Simulation summary

At the PBEsol, with HSE06's band energies level, Mg2Al2Te2Se3 (P-3m1) shows a μ(m*_DOS/m0)^(3/2) for holes of 18 cm²/Vs and a μh (basal plane) of 29 cm²/Vs. At the r2SCAN meta-GGA level, K2HgSnSe4 (I-42m) shows a D_calc of 5.10 g/cm3, an energy relative to competing phases of -12 meV per atom and an E_coh of 2.81 eV atom⁻¹. In experiments on K2HgSnSe4 (tetragonal), the density is 5.237 g/cm³ (calculated from X-ray cell). According to a model fitted to full electron-phonon transport (PBEsol, on bands fitted to HSE06's), InSiO3 (P-31m) has an optimal orientation-averaged n-type S²σ from a model fitted to full e-ph matrix elements of 3.8 μW/(cm K²). At the r2SCAN+rVV10 level, the titanium tin oxide TiSn9O20 (C2/m) shows a V/N of 11.8 Å3/atom. According to r2SCAN meta-GGA, the copper cadmium oxide Cu2CdO4 (I41/a) has an e-ph coupling parameter for 0.05 excess electrons per atom using the r²SCAN functional of 0.106, an Allen-Dynes logarithmic average frequency ωln for n-type doping of 0.05 carriers per atom, calculated with r2SCAN of 34.2 meV, a superconducting critical temperature Tc at an electron doping of 0.05 per atom (anisotropic theory, r2SCAN) of 0.0 K and a r2SCAN superconducting transition temperature at a doping of 0.05 electrons per atom of 0.0 K. According to r2SCAN meta-GGA, the zirconium lead carbide Zr4PbC3 (R-3m) has a D_calc of 7.95 g/cm3, an energy relative to competing phases of 22 meV per atom, an E_coh of 6.95 eV atom⁻¹ and an electronic DOS g(EF) of 0.32 per eV per atom. At the r2SCAN, from the optical spectrum level, the Nb-W compound NbW4 (R-3m) shows a Drude plasma frequency of 6.96 eV. At the OFR2 level, the Co-Al compound CoAl6 (Cmcm) shows an enthalpy of formation of -0.19 eV atom⁻¹. At the r2SCAN meta-GGA level, the (010) surface plane of Sc-Ir compound Sc3Ir (Pnma) shows a surface energy of 1.34 J/m2. According to r2SCAN meta-GGA, Y4Co3Ga16 (P4/mmm) has a magnetization M of 0.00 μ_B/atom. According to r2SCAN+rVV10, the nickel bismuth telluride Ni2BiTe (P-6m2) has a D_calc of 10.22 g/cm3, an energy relative to competing phases of 26 meV per atom, an E_coh of 3.82 eV atom⁻¹ and an electronic DOS g(EF) of 0.62 per eV per atom. According to r2SCAN meta-GGA, the rubidium lead chloride Rb2PbCl6 (Fm-3m) has a rigidity modulus of 7 GPa and an E-modulus of 18 GPa. At the r2SCAN meta-GGA level, Ca3Mo2O7 (Cmc21) shows an enthalpy of formation of -2.70 eV atom⁻¹. According to perturbation theory (r2SCAN), MgSb4Te7 (P-3m1) has an optical dielectric constant (AMSET input) of 27.2. At the r2SCAN with independent particles and HSE06's gap, at 589 nm level, the zinc nickel tantalum oxide Zn2NiTa2O8 (C2/c) shows a birefringence at 589 nm (if below the direct band gap) of 0.030 and a refractive index at 589 nm (for photon energies below the direct gap) of 2.05. According to r2SCAN meta-GGA, the Mn-Fe-Al compound Mn4Fe3Al (Immm) has a B0 of 112 GPa. At the r2SCANh level, triclinic CaGe2O5 shows a V/N of 11.3 Å3/atom. In experiments on it, the volume is 11.35 Å³/atom (diffraction). At the r2SCAN meta-GGA level, YAlTeO6(10-12) surface (P-31c) shows a surface energy of 1.34 J/m2. At the Boltzmann equation in r2SCAN level, Al2GeS (I-42d) shows a fraction of the phonon thermal conductivity carried by interband tunneling at room temperature (r2SCAN BTE) of 1.48 %, a max-to-min anisotropy ratio of the phonon thermal conductivity at room temperature from r²SCAN BTE calculations of 1.06, a 300 K lattice thermal conductivity (LTC) in the lowest-κ direction from r2SCAN Boltzmann transport calculations of 16.38 W/m-K, a mean relative spectral width of the phonon modes at room temperature from Boltzmann transport theory at the r²SCAN level of 0.72 % and an isotropic average of the lattice thermal conductivity at room temperature at the r2SCAN level of 16.7 W/m-K. According to HSE06, of the electrons alone, at long wavelengths, Er2Si2O7 (C2/m) has a birefringence of 0.055 and an index of refraction of 1.718. According to r2SCAN+rVV10, the potassium dysprosium cadmium telluride KDyCdTe3 (Cmcm) has a rigidity modulus of 12 GPa and an E-modulus of 30 GPa. At the r2SCAN+D4 with independent particles and HSE06's gap, at long wavelengths level, GeTe (Pnma) (gap: HSE06, wavelength: 589, thickness: 500) shows an index of refraction n(λ → ∞) at the independent-particle level of 4.02 and a static birefringence Δn (IPA) of 0.593. Experimentally, GeTe (R3m) has a refractive index of 6 (polycrystal, 298 K, zero-frequency limit, electronic part only). According to r2SCAN meta-GGA, the zinc ruthenium oxide ZnRuO4 (P2/c) has a V/N of 10.6 Å3/atom. At the G₀W₀@r2SCAN (with r2SCAN's spin-orbit coupling added) level, the rhodium niobium oxide RhNbO4 (I41md) shows a smallest direct bandgap in single-shot GW (G₀W₀) with spin–orbit effects of 1.95 eV and a lowest direct bandgap relative to the fundamental bandgap (one-shot GW with spin-orbit interaction) of 0.01 eV.